Computed values

In6GaAs7 (indium gallium arsenide) (space group R3m, no. 160) by GGA-PBE => a-axis length 4.336 Å, c-axis length 74.34 Å, mass density 5.282 g/cm³, mean nearest-neighbour distance 2.637 Å, distance from indium to the closest atom in its first coordination shell 2.663 Å, d_max from In to its first coordination shell 2.685 Å
Fe-Pd-Ni compound Fe2PdNi (space group P3m1, no. 156), 15 GPa by GGA-PBEsol => a-axis length 2.503 Å, c-axis length 7.912 Å, mass density 10.71 g/cm³, mean nearest-neighbour distance 2.360 Å, distance from palladium to the closest atom in its first coordination shell 2.503 Å, d_max from Pd to its first coordination shell 2.584 Å
RuNiSi4 (ruthenium nickel silicide) (space group R-3m, no. 166) by GGA-PBEsol => a-axis length 3.866 Å, c-axis length 19.43 Å, mass density 5.392 g/cm³, mean nearest-neighbour distance 2.355 Å, distance from nickel to the closest atom in its first coordination shell 2.329 Å, d_max from Ni to its first coordination shell 2.367 Å
W2MoReS8 (tungsten molybdenum rhenium sulfide) (space group P3m1, no. 156) by r2SCAN+D3(BJ) => a-axis length 3.177 Å, c-axis length 24.56 Å, mass density 7.009 g/cm³, mean nearest-neighbour distance 2.399 Å, distance from tungsten to the closest atom in its first coordination shell 2.406 Å, d_max from W to its first coordination shell 2.407 Å
KTiOTe (space group Pmm2, no. 25) by GGA-PBE => a-axis length 3.611 Å, b-axis lattice constant 4.825 Å, c-axis length 6.327 Å, mass density 3.473 g/cm³, mean nearest-neighbour distance 2.347 Å, distance from titanium to the closest atom in its first coordination shell 1.935 Å
HfSiC2 (space group R3m, no. 160) by GGA-PBEsol => a-axis length 3.282 Å, c-axis length 66.60 Å, mass density 7.395 g/cm³, mean nearest-neighbour distance 1.972 Å, distance from hafnium to the closest atom in its first coordination shell 2.080 Å, d_max from Hf to its first coordination shell 2.214 Å
Li-Pb-Sn compound Li2PbSn (space group P4/mmm, no. 123), [110] axis strained uniaxially by +1.5% by GGA-PBE => a-axis length 4.995 Å, c-axis length 3.489 Å, mass density 6.484 g/cm³, mean nearest-neighbour distance 3.046 Å, distance from lead to the closest atom in its first coordination shell 3.046 Å, d_max from Pb to its first coordination shell 3.046 Å
ZrMoRu2N2 (zirconium molybdenum ruthenium nitride) (space group P4mm, no. 99), 6 GPa by LDA => a-axis length 2.946 Å, c-axis length 8.311 Å, mass density 9.610 g/cm³, mean nearest-neighbour distance 2.045 Å, distance from zirconium to the closest atom in its first coordination shell 2.133 Å, d_max from Zr to its first coordination shell 2.133 Å
Cu3Au-type Pt3Sn, 4 GPa by r²SCAN => a-axis length 4.007 Å, mass density 18.18 g/cm³, mean nearest-neighbour distance 2.833 Å, distance from platinum to the closest atom in its first coordination shell 2.833 Å, d_max from Pt to its first coordination shell 2.833 Å, relative volume change -1.696 % [expt.: Pt3Sn (Pm-3m) at ambient pressure: a = 4 Å (diffraction)]
Ba2YNbO6 (space group Fm-3m) by GGA-PBEsol => a-axis length 8.409 Å, mass density 6.171 g/cm³, mean nearest-neighbour distance 2.208 Å, distance from barium to the closest atom in its first coordination shell 2.975 Å, d_max from Ba to its first coordination shell 2.975 Å [expt.: a = 8.436 Å, density = 6.11 g/cm³]
CaCdZn (space group Ima2), -1.5% biaxial strain in the (001) plane by GGA-PBE => a-axis length 4.712 Å, b-axis lattice constant 7.896 Å, c-axis length 7.629 Å, mass density 5.098 g/cm³, mean nearest-neighbour distance 2.844 Å, distance from cadmium to the closest atom in its first coordination shell 2.737 Å
WSSe (space group P3m1, no. 156), [11-20] axis strained uniaxially by -0.75% by PBE+D3(BJ) => a-axis length 3.213 Å, c-axis length 24.95 Å, mass density 8.821 g/cm³, mean nearest-neighbour distance 2.459 Å, distance from tungsten to the closest atom in its first coordination shell 2.408 Å, d_max from W to its first coordination shell 2.534 Å
Pb2ZrSnO6 (lead zirconium tin oxide) (space group Pmm2, no. 25) by GGA-PBE => a-axis length 4.156 Å, b-axis lattice constant 8.266 Å, c-axis length 4.251 Å, mass density 8.192 g/cm³, mean nearest-neighbour distance 2.145 Å
WMoSe2Te2 (space group Pm, no. 6) by rev-vdW-DF2 => a-axis length 6.079 Å, b-axis lattice constant 3.400 Å, c-axis length 13.60 Å, mass density 8.189 g/cm³, mean nearest-neighbour distance 2.643 Å, angle β between the conventional lattice vectors a and c 91.38 deg
PtCu3Al8 (space group C222), +1.5% biaxial strain in the (001) plane by GGA-PBEsol => a-axis length 4.981 Å, b-axis lattice constant 8.610 Å, c-axis length 8.462 Å, mass density 5.505 g/cm³, mean nearest-neighbour distance 2.550 Å, distance from platinum to the closest atom in its first coordination shell 2.491 Å
Sc2ZnSi (scandium zinc silicide) (space group P4/mmm, no. 123), 4.5 GPa by GGA-PBEsol => a-axis length 3.287 Å, c-axis length 6.208 Å, mass density 4.541 g/cm³, mean nearest-neighbour distance 2.791 Å, distance from silicon to the closest atom in its first coordination shell 2.788 Å, d_max from Si to its first coordination shell 3.287 Å
titania (TiO2) (space group Pnma, no. 62) by GGA-PBE => a-axis length 5.982 Å, b-axis lattice constant 3.772 Å, c-axis length 9.066 Å, mass density 2.593 g/cm³, mean nearest-neighbour distance 1.843 Å, distance from titanium to the closest atom in its first coordination shell 1.788 Å [expt.: TiO2 (rutile, P42/mnm): density = 4.2 g/cm³]
Cr2OSBr2 (space group Pmm2, no. 25) by rev-vdW-DF2 => a-axis length 3.381 Å, b-axis lattice constant 4.428 Å, c-axis length 8.079 Å, mass density 4.282 g/cm³, mean nearest-neighbour distance 2.283 Å
Sn4S7Se (space group R3m), +1.5% uniaxial strain along [1-100] by GGA-PBE => a-axis length 7.610 Å, c-axis length 18.18 Å, mass density 4.292 g/cm³, mean nearest-neighbour distance 2.611 Å, distance from tin to the closest atom in its first coordination shell 2.595 Å, d_max from Sn to its first coordination shell 2.739 Å
PtV2P2Br2 (space group C2/m, no. 12), [100] axis strained uniaxially by -1% by GGA-PBE => a-axis length 12.57 Å, b-axis lattice constant 3.489 Å, c-axis length 6.252 Å, mass density 6.480 g/cm³, mean nearest-neighbour distance 2.408 Å, distance from vanadium to the closest atom in its first coordination shell 2.297 Å
magnesia (MgO) (space group Fm-3m, no. 225), +0.8% biaxial strain parallel to (111) by GGA-PBE => a-axis length 4.266 Å, mass density 3.449 g/cm³, mean nearest-neighbour distance 2.133 Å, distance from magnesium to the closest atom in its first coordination shell 2.133 Å, d_max from Mg to its first coordination shell 2.133 Å, strain component in the direction normal to (111) -0.265 % [expt.: unstrained MgO (fcc, Fm-3m): a = 4.2 Å; unstrained MgO (periclase, Fm-3m): density = 3.58 g/cm³ (298 K)]
copper(II) selenate (CuSeO4) (space group Cmcm, no. 63) by GGA-PBEsol => a-axis length 5.495 Å, b-axis lattice constant 8.039 Å, c-axis length 6.483 Å, mass density 4.789 g/cm³, mean nearest-neighbour distance 1.721 Å, distance from oxygen to the closest atom in its first coordination shell 1.661 Å
Ag2TaNbO6 (silver tantalum niobium oxide) (space group R3, no. 146) by GGA-PBEsol => a-axis length 5.479 Å, c-axis length 13.83 Å, mass density 8.115 g/cm³, mean nearest-neighbour distance 2.012 Å, distance from silver to the closest atom in its first coordination shell 2.354 Å, d_max from Ag to its first coordination shell 2.362 Å
Lu4CoNi2Ge12 (lutetium cobalt nickel germanide) (space group Pmm2, no. 25) by GGA-PBE => a-axis length 4.015 Å, b-axis lattice constant 4.026 Å, c-axis length 21.45 Å